## ZnBe₂Se₃ (Cc, no. 9)
DFT-HSE06 results
volume: 18.9 A^3/atom

## Ag2Au3 (P4/m)
r²SCAN+rVV10 results
bulk modulus K: 145 GPa

## Co₃Al (Fm3̄m, no. 225)
DFT-r2SCAN results
ρ_calc: 7.48 g/cm^3
energy relative to competing phases: 43 meV/atom
E_coh per atom: 4.67 eV per atom
DOS(E_F): 0.71 per eV per atom

## CrTaO4 (I41md)
DFT-r2SCAN results
bulk modulus K: 235 GPa
experiment: CrTaO4 (alloy, P42/mnm): bulk modulus 181 GPa

## L10 MnGa (P4/mmm)
r²SCAN+rVV10, for the best-conducting or the mean polarisation results
remark: above a zero of ε1 at 0.53 eV that is too damped to count
lowest plasmon excitation energy (polarization-averaged or polarized along the best-conducting direction): 16.33 eV

## Ag₂ZnGeSe₂S₂(010) surface (Pmn2₁, no. 31)
DFT-r2SCAN results
ionization energy: 5.41 eV

## ScCrVSe₄ (Cm, no. 8)
DFT-r2SCAN results
bulk modulus K: 63 GPa

## Zr2GaN (P63/mmc)
DFT-r2SCAN results
bulk modulus K: 156 GPa

## olivine MnFeSiO₄
r²SCAN+U results
remark: without scattering by spins
lattice thermal conductivity along the a axis at 300 K from the Boltzmann transport equation with r2SCAN+U: 2.31 W/m·K
lattice thermal conductivity along the b axis at 300 K (BTE, r2SCAN+U): 4.70 W/m·K
phonon thermal conductivity in the c direction at 300 K from the BTE with r2SCAN+U force constants: 4.42 W/m·K
largest principal value of the r2SCAN+U BTE lattice thermal conductivity tensor at 300 K: 4.70 W/m·K
average lattice thermal conductivity of the isotopically pure crystal at 300 K (BTE, r2SCAN+U): 3.83 W/m·K

## TaW₇(100) surface (P4/mmm, no. 123)
DFT-r2SCAN results
surface energy σ: 3.47 J/m^2

## Al₂Ge₂O₇ (P2₁/c, no. 14)
DFT-r2SCAN results
volume: 11.4 A^3/atom
experiment: Al2Ge2O7 (C2/c): volume 11.39 Å³/atom (diffraction)

## CuTaS₃ (Pnma, no. 62)
r²SCAN's bands fitted to HSE06's (with spin-orbit coupling) results
energy gap E_g of the band structure used, at the HSE06+SOC level: 1.12 eV

## D03 Ta₃W
r²SCAN, for the best-conducting or the mean polarisation results
remark: above a zero of ε1 at 1.97 eV that is too damped to count
lowest plasmon excitation energy (polarization-averaged or polarized along the best-conducting direction): 23.31 eV

## InAlSb₂ (I4̄2d, no. 122)
phonons at Γ and the response to a field (r²SCAN) results
ε_s (AMSET input): 14.0
effective PO phonon energy ħω_PO: 24 meV

## Tm₂CdIn₅ (P4/mmm, no. 123)
DFT-r2SCAN results
bulk modulus K: 64 GPa

## Nb3Al2 (P4/mbm), (101) surface
DFT-r2SCAN results
surface energy σ: 2.54 J/m^2

## HfIrGe (Pnma, no. 62)
DFT-r2SCAN results
volume: 16.4 A^3/atom

## Zr₃SiO₈ (I4̄2m, no. 121)
DFT (LDA) results
remark: without LO-TO splitting
highest-frequency Γ mode without LO–TO splitting: 842 cm-1

## Ni₃Cu₄Zn (P4mm, no. 99), start: r²SCAN
G0W0@r²SCAN results
excited-electron lifetime at 2 eV from one-shot GW: 7.1 fs
G0W0 electron inelastic mean free path at 2 eV: 8.0 nm
inelastic lifetime τ of 2 eV holes in the G0W0 approximation: 2.6 fs
inelastic scattering length of holes at 2 eV in the G0W0 approximation: 0.3 nm
G0W0 electron inelastic mean free path at 5 eV: 1.9 nm

## L10 NiCu (P4/mmm)
DFT-r2SCAN results
net spin moment: 0.18 μB per atom

## Ti6CSe2 (P-62m)
DFT-r2SCAN results
ρ_calc: 5.89 g/cm^3
energy relative to competing phases: 151 meV/atom
E_coh per atom: 5.26 eV per atom
DOS(E_F): 0.82 per eV per atom

## Ga₃AlN₄ (Pm, no. 6)
DFT-HSE06 results
remark: with a line 93% as strong at 415 cm⁻¹
wavenumber of the most intense Raman band in the 150–450 cm⁻¹ region at the HSE06 level: 160 cm-1

## SrLa₂Te₄ (I4̄2d, no. 122)
phonons at Γ and the response to a field (r²SCAN+rVV10) results
ε_s (AMSET input): 19.2
effective PO phonon energy ħω_PO: 19 meV

## AgBiP₂S₆ (P1̄, no. 2)
r²SCAN+rVV10 results
computed VBM–CBM gap: 1.36 eV
experiment: band gap 1.7 eV (powder, 295 K, diffuse reflectance)